DFT results

Task: estimate the GGA-PBE result for In6AlSb7 (R3) ((0001) in-plane biaxial strain of -2.4%).
Answer: relative change in the (0001) interplanar spacing 1.412 %

Q: What does PW91 give for rhombohedral Sb (R-3m)?
A: The volume per atom is 32.1 Å3/atom.
In experiments on it, the volume is 30.14 Å³/atom (diffraction).

Q: What does GGA-PBE give for ordered LaAl1.5In0.5 (Pmm2) ((001) in-plane biaxial strain of -2%)?
A: The near-Fermi-level density of states (DOS, window half-width ≈ 0.2 eV) is 0.506 states/eV per atom.

Q: What does GGA-PBE give for an atomically thin sheet of BiSbSeTe2 (in-plane uniaxial ε = +3.2%, ⊥ shortest lattice translation)?
A: The min. optical phonon freq. at Γ (imag. as negative) is 36.98 cm⁻¹.

Q: What does r²SCAN+rVV10 give for HfZrTiO6 (P3m1)?
A: The calculated direct band gap is 2.308 eV.

Task: estimate the GGA-PBEsol result for ordered Sc0.6In0.4N (R-3m) ((0001) in-plane biaxial strain of -1.5%).
Answer: relative change in the (0001) interplanar spacing 0.827 %

Task: estimate the GGA-PBE result for In2NAs (P3m1) (-1% biaxial strain in the (0001) plane).
Answer: near-Fermi-level density of states (DOS, window half-width ≈ 0.2 eV) 0.209 states/eV per atom, strain energy 1.871 meV atom⁻¹ and mean biaxial stress (tension positive) -1.230 GPa

Task: estimate the PW91 result for rutile VO2 (P42/mnm) (-1% uniaxial strain along [001]).
Answer: near-Fermi-level density of states (DOS, window half-width ≈ 0.2 eV) 0.489 states/eV per atom, spin polarization near the Fermi level 87.25 % and largest local spin magnetic moment μ_spin 0.905 Bohr magnetons

Task: estimate the GGA-PBEsol result for alpha-cristobalite SiO2 (P41212).
Answer: energy relative to the P213 phase -2.50 meV atom⁻¹

Task: estimate the CHGNet 0.3.0 (machine-learned potential) result for spinel CdIn2O4 (biaxially strained by -3% in the (110) plane, cell otherwise fixed).
Answer: strain energy 22.00 meV atom⁻¹ and mean biaxial stress (tension positive) -9.476 GPa

Task: estimate the r²SCAN+D4 result for Al4P3As (R3m) (+1% uniaxial strain along [11-20]).
Answer: effective mass of electrons 0.34 m_0

Task: estimate the r²SCAN0 result for La2TiO5 (Pnma).
Answer: calculated band gap 6.24 eV

Q: What does r²SCAN give for ordered Mg0.5Zn0.5O (R-3m)?
A: The calculated direct band gap is 3.720 eV.
In the lab, Mg0.5Zn0.5O (alloy, P63mc) shows a band gap of 4.5 eV (film).

Q: What does LDA give for Al4TeSeS2 (Pm)?
A: The calculated direct band gap is 1.633 eV.

Q: What does GFN1-xTB (tight binding) give for W4S7Se (Pm) (-0.5% uniaxial strain along [010])?
A: The calculated band gap is 1.74 eV.

Task: estimate the GGA-PBE result for ordered InP0.6As0.4 (Cm) (-0.5% axial strain in the [001] direction).
Answer: volume per atom 27.6 Å3/atom

Q: What does r²SCAN give for PdFe (P4/mmm) (lattice parameters set to NiFe values)?
A: The near-Fermi-level density of states (DOS, window half-width ≈ 0.2 eV) is 0.410 states/eV per atom, the average Fermi velocity is 6.919 10⁵ m/s, the spin polarization near the Fermi level is -43.53 % and the largest local spin magnetic moment μ_spin is 2.842 Bohr magnetons.
In experiments on unstrained PdFe (disordered fcc, Fm-3m), the ordered moment is 2.85 μB (for Fe, atomically disordered, neutron diffraction).

Task: estimate the PBE+D3(BJ) result for 1T-TiSe2 (P-3m1).
Answer: volume per atom 20.5 Å3/atom
Experimentally, it has a volume of 21.80 Å³/atom (diffraction).

Q: What does LDA give for Al4P2AsSb (P-42m)?
A: The min. optical phonon freq. at Γ (imag. as negative) is 83.50 cm⁻¹.

Task: estimate the GGA-PBEsol result for Ba2ZrPbO6 (P4/mmm).
Answer: effective mass of electrons 0.20 m_0

Q: What does PBE+D3(BJ) give for ordered W0.75Mo0.25S2 (Imm2) (-3% axial strain in the [100] direction) (remark: doubtful)?
A: The effective mass of electrons is 0.50 m_0.

Task: estimate the PBE+D3(BJ) result for SbGaSe2Te (Cm) (+3.6% axial strain in the [001] direction) (remark: doubtful).
Answer: cell parameter a 18.47 Å, shortest bond length from Ga to its first coordination sphere 2.603 Å and distance from Ga to its farthest first-shell neighbor 2.921 Å

Task: estimate the PBEsol+D3 result for Zn3S2Se (P3m1) ((0001) in-plane biaxial strain of +3.6%).
Answer: calculated band gap 1.24 eV

Q: What does revPBE give for Sr2PdZnSi6 (Cm) (at 15 GPa)?
A: The volume per atom is 16.9 Å3/atom.